Calculated properties

Co1 Ge4 Pt2 (space group C2/m), (110) facet, slab thickness = 9.5 Å by HSE12 => computed bandgap 0.00 eV
Cd1 Se3 Te2 Zn4 (space group Imm2), (010) facet, slab thickness = 4.2 Å by HSE06 => computed bandgap 2.55 eV
2H-tungsten disulfide by r2SCAN+D3(BJ) => computed bandgap 1.12 eV [expt.: band gap 1.4 eV (layered van der Waals crystal, 300 K, ionic liquid-gated ambipolar transistor transfer curves)]
Cl2 N3 S2 V1 (space group P-1) by M05 => computed bandgap 2.38 eV